DFT results

CaMgNCl (space group I-4m2, no. 119) | DFT (r2SCAN) | energy of formation: -1.34 eV per atom
Fe2Rh3In (space group P-3m1, no. 164), (11-20) in-plane biaxial strain of +1% | DFT (PBEsol) | net moment: 1.40 μB per atom
Pb2SSe, sheet, +0.5% biaxial strain in its plane | vdW-DF-cx (remark: doubtful) | hole mass (harmonic mean over directions): 0.181 m_e
PbS, 2D sheet | DFT (PBE) | mean in-plane Young's modulus of the sheet: 19.16 N/m
PbZnTe2 (space group P-4m2, no. 115) | PBE+D3(BJ) (remark: doubtful: the cell is unstable against strain in DFT) | elastic constant C11: 49.66 GPa | elastic constant C12: 24.72 GPa | elastic constant C13: 38.82 GPa | elastic constant C33: 66.51 GPa | elastic constant C44: -25.81 GPa
kyanite (Al2SiO5), uniaxially strained by +1% along [001] | DFT (PBE) | calculated smallest direct gap: 5.445 eV [expt.: unstrained Al2SiO5 (kyanite, P-1): band gap = 9.4 eV (300 K, normal-incidence specular reflectance)]
Li3In (space group Fm-3m), on the lattice of Li3Hg | PBE+D3(BJ) | density of states within about 0.2 eV of the Fermi level: 0.369 states/eV per atom | mean Fermi velocity: 8.867 10⁵ m/s
rock-salt CaS | AM05 | static permittivity: 12.0 [expt.: static permittivity = 9.3]
Sc3YBN5 (space group R3m, no. 160) | RPBE | density of states within about 0.2 eV of the Fermi level: 0.013 states/eV per atom
Ni8CN (space group P4/mmm, no. 123) | DFT (PBE) (remark: doubtful: it includes the strain energy of another functional's geometry) | energy of formation: 0.15 eV per atom
BaPdNiAs2 (space group I-4m2, no. 119), (110) in-plane biaxial strain of +1% | DFT (PBEsol) | volume: 20.7 Å³ per atom
LiFeAs (space group P4/nmm, no. 129), constrained to the MnFeAs lattice | DFT (PBEsol) | density of states within about 0.4 eV of the Fermi level: 0.586 states/eV per atom | largest spin moment on one atom: 0.390 μB
GeSi2 (space group Imm2) | DFT (r2SCAN) | lowest optical phonon at the zone centre (negative if imaginary): 112.5 cm⁻¹
LuCoGa5 (space group P4/mmm, no. 123), uniaxially strained by -2% along [001] | SevenNet-l3i5 (machine-learned potential) | volume: 16.9 Å³ per atom
low quartz (SiO2), (0001) in-plane biaxial strain of +2% | non-SCC DFTB (tight binding) (remark: without LO-TO splitting) | top optical phonon: 1188 cm⁻¹ [expt.: unstrained SiO2 (P3221): highest zone-centre phonon = 1157 cm⁻¹ (1.5 K, infrared reflectivity fit)]
B2NAs (space group P3m1), on the lattice of B2NP | DFT (PBEsol) (remark: without LO-TO splitting) | top optical phonon: 1051 cm⁻¹
ordered In1.5Al0.5O3 (space group Cm, no. 8) | MACE-MPA-0+D3(BJ) (machine-learned potential) (remark: without LO-TO splitting) | top optical phonon: 690 cm⁻¹
SbB2N3 (space group C2/m, no. 12) | rev-vdW-DF2 | volume: 12.4 Å³ per atom
scheelite-type PbWO4, P = 6 GPa | DFT (PBE) | mean electron mass: 1.00 electron masses
Na2CdSi (space group F-43m, no. 216) | DFT (PBE) | lowest optical phonon at the zone centre (negative if imaginary): 125.8 cm⁻¹
LiC (space group Immm, no. 71), (001) in-plane biaxial strain of -1% | DFT (PBE) | lowest optical phonon at the zone centre (negative if imaginary): 282.9 cm⁻¹
Ga4AlAs4Sb (space group Imm2), -3.6% uniaxial strain along [001] | PBE0 | calculated band gap: 1.30 eV
TiIrSe4 (space group P2/m) | rVV10 | density of states within about 0.2 eV of the Fermi level: 0.535 states/eV per atom
YSc4GaN6 (space group P4mm, no. 99), uniaxially strained by +2% along [001] | DFT (PBEsol) | lattice constant a: 3.174 Å | lattice constant c: 13.95 Å | density: 4.992 g/cm³ | mean distance to the nearest neighbour: 2.158 Å | shortest distance from N to its first shell of neighbours: 2.022 Å | longest distance from N to its first shell of neighbours: 2.589 Å